DFT results

Formula	Symmetry	System	Method	Result	experiment
TlI2	P21/c	(10-2) surface	r2SCAN+rVV10	valence band maximum below the vacuum level 5.34 eV	-
Heusler Co2MnGa	Fm-3m	-	r2SCAN	net magnetic moment μ 1.10 μ_B/atom	saturation moment per atom 1.012 μB (L21 full Heusler (Cu2MnAl type), magnetometry)
Mg2In2S5	P-3m1	-	Boltzmann equation in r2SCAN+rVV10	coherence fraction κ_C/(κ_P + κ_C) at 300 K from r2SCAN BTE calculations 3.00 %; κ_L,max/κ_L,min at 300 K (r2SCAN, BTE) 5.90; r2SCAN BTE phonon thermal conductivity κ_ph in the direction of poorest heat conduction at 300 K 1.34 W/mK; mean relative phonon linewidth at 300 K (BTE, r2SCAN) 2.40 %; mean phonon thermal conductivity κ_ph at 300 K from r2SCAN (van der Waals interactions included for layered and chain compounds) 5.70 W/mK	-
GeB2Te	I-42d	temperature: 300, mass of: B, mass: 28.0	Boltzmann equation in the hybrid HSE06, with B's mass set to 28	κ_C/(κ_P + κ_C) at T = 300 K (phonon BTE, HSE06, mass substitution on one element) 0.40 %; HSE06-BTE ratio of four-phonon to total scattering for heat-conducting modes at T = 300 K, with the mass of one atomic species altered 2.7 %; phonon mean free path at 50% cumulative lattice thermal conductivity at 300 K (BTE, HSE06, one element's mass changed) 337.7 nm; κ_lat(300 K) along the a axis from the BTE with HSE06 force constants and mass substitution on one element 68.24 W/mK; b-axis lattice thermal conductivity κ_lat at 300 K with mass substitution on one element (HSE06, phonon BTE) 68.24 W/mK; HSE06 phonon thermal conductivity in the c direction at 300 K from the Boltzmann transport equation with the mass of one atomic species changed 66.06 W/mK	-
Ta4As3	C2/m	(100) facet	r2SCAN+rVV10	specific surface energy 1.12 J m⁻²	-
ZnBeTe2	Pca2_1	-	r2SCAN	average volume per atom 25.4 A^3/atom	-
Tl4O3	P2_1/m	-	r2SCAN	bulk modulus B 17 GPa	-
Tb5Fe12Sb7	P4/mmm	-	r2SCAN	heat of formation -0.52 eV/atom	-